Calculated properties

According to r2SCAN, LiBaBi (P4/nmm) has a calculated widest gap near the Fermi level of 0.528 eV and a calculated gap between filled and empty levels of 0.528 eV.
At the HSE06+D3(BJ) level, a P dopant on a S site (site 5 of 7) in W₃Mo₂S₇Se₃ (Cm, no. 8) (1 out of 14) shows a calculated widest gap near the Fermi level of 0.981 eV and a calculated gap between filled and empty levels of 0.000 eV.
At the HSE06 level, K3TeH (Pm-3m) shows a calculated widest gap near the Fermi level of 3.874 eV and a calculated gap between filled and empty levels of 3.874 eV.
At the rVV10 level, neutral Cu in an interstitial position in HfSnPt₂S₈ (P1, no. 1) (24-atom host supercell) shows a calculated widest gap near the Fermi level of 0.619 eV and a calculated gap between filled and empty levels of 0.000 eV.
At the r²SCAN0 level, a S dopant on a Br site (next to 2 In and 4 K) in K₄InBr₅ (I4/m, no. 87) (1 out of 20) shows a calculated widest gap near the Fermi level of 2.292 eV, a calculated gap between filled and empty levels of 1.739 eV, a net spin moment of the cell of 1 μB and a largest spin moment on one atom of 0.191 μB.
Experimentally, Al0.6Ga0.4N (alloy, wurtzite, P63mc) has a band gap of 4.72 eV (film, 295 K, optical transmission). According to HISS, Cd substituting for Al (site 2 of 2) in Ga2Al3N5 (Imm2) (1 in 15) has a calculated widest gap near the Fermi level of 3.623 eV, a calculated gap between filled and empty levels of 0.813 eV, a net spin moment of the cell of 1 μB and a largest spin moment on one atom of 0.464 μB.
At the HSE06 level, CaGaAlS₄ (Cmcm, no. 63) shows a calculated widest gap near the Fermi level of 2.738 eV and a calculated gap between filled and empty levels of 2.738 eV.
At the DD-r²SCANH level, a P dopant on a N site (site 7 of 8) in YScN₂ (Pmm2, no. 25) (1 out of 16) shows a calculated widest gap near the Fermi level of 0.990 eV and a calculated gap between filled and empty levels of 0.990 eV.
At the HSE06 level, Ru substituting for Sn in Sn6SiO8 (I-4m2) (1 in 12) shows a calculated widest gap near the Fermi level of 1.318 eV and a calculated gap between filled and empty levels of 1.318 eV.
According to Hartree-Fock, a Ge dopant on an O site (next to 2 Si) in Bi₂Si₃O₉ (P6₃/m, no. 176) (1 out of 18) has a calculated widest gap near the Fermi level of 8.027 eV and a calculated gap between filled and empty levels of 8.027 eV.
At the HSE06 level, Zn substituting for Li in K2LiSb (Cmcm) (1 in 8) (remark: doubtful: the moment doesn't fit the electron count, so bands are partly filled on this k-mesh) shows a calculated widest gap near the Fermi level of 1.210 eV, a calculated gap between filled and empty levels of 0.000 eV, a net spin moment of the cell of 0.500 μB and a largest spin moment on one atom of 0.043 μB.
According to PBEsol, a neutral K self-interstitial in K₃BiAs₆Se₁₂ (P3̄, no. 147) (44-atom host supercell) has a calculated widest gap near the Fermi level of 1.251 eV and a calculated gap between filled and empty levels of 0.000 eV.